## Cl₄NRe in I4, substitutional C on the N site, on 1 of 4 sublattice sites
rev-vdW-DF2 results
computed largest energy gap near the Fermi level: 0.331 eV
computed occupied-unoccupied gap: 0.000 eV

## chalcopyrite GeP₂Zn, neutral missing Zn atom, 32-atom host supercell
DFT (r2SCAN) results
computed largest energy gap near the Fermi level: 1.406 eV
computed occupied-unoccupied gap: 0.000 eV
experiment: undoped GeP2Zn (I-42d): band gap 2.2 eV

## ordered Mg₀.₂₅Zn₀.₇₅O in Pm3̄m
DFT (LDA) results
computed largest energy gap near the Fermi level: 1.179 eV
computed occupied-unoccupied gap: 1.179 eV
experiment: Mg0.25Zn0.75O (alloy, wurtzite, P63mc): band gap 3.8 eV (film, 300 K, optical absorption)

## ordered Zr₀.₅Ti₀.₅S₂ in P3̄m1
hybrid DFT (HSE06) results
computed largest energy gap near the Fermi level: 0.756 eV
computed occupied-unoccupied gap: 0.756 eV

## hexagonal CdSe
DFT (LDA) results
computed largest energy gap near the Fermi level: 0.471 eV
computed occupied-unoccupied gap: 0.471 eV
experiment: band gap 1.74 eV (α, 298 K)

## In3GaTe2Se2 in P3m1, Cl substituting for Se (next to 3 Ga), 1 in 8
PBE+D3(BJ) results
computed largest energy gap near the Fermi level: 0.208 eV
computed occupied-unoccupied gap: 0.000 eV

## ordered In₀.₅Al₀.₅P₀.₇₅As₀.₂₅ in Amm2, neutral In-on-Al antisite (next to 4 P), 32-atom host supercell
DFT (PBE) results
computed largest energy gap near the Fermi level: 1.189 eV
computed occupied-unoccupied gap: 1.189 eV

## Al₂As₃Ga in Imm2, substitutional Si on the Al site, x_Si = 10%
AM05 results
computed largest energy gap near the Fermi level: 1.209 eV
computed occupied-unoccupied gap: 0.000 eV

## rock-salt AlN
PBE0+D3(BJ)-ATM results
computed largest energy gap near the Fermi level: 6.793 eV
computed occupied-unoccupied gap: 6.793 eV
experiment: AlN (wurtzite, P63mc): band gap 6.2 eV (298 K)

## Al₂AsInP₂ in P3m1
hybrid DFT (HSE06) results
computed largest energy gap near the Fermi level: 2.074 eV
computed occupied-unoccupied gap: 2.074 eV

## ScAl2N3 in Immm, neutral H interstitial, 30-atom cell
DFT (r2SCAN) results
computed largest energy gap near the Fermi level: 1.930 eV
computed occupied-unoccupied gap: 0.000 eV

## Al₂O₄Pb in Ama2, substitutional Ga on the Al site, on 1 of 12 sublattice sites
HSEsol results
computed largest energy gap near the Fermi level: 5.054 eV
computed occupied-unoccupied gap: 5.054 eV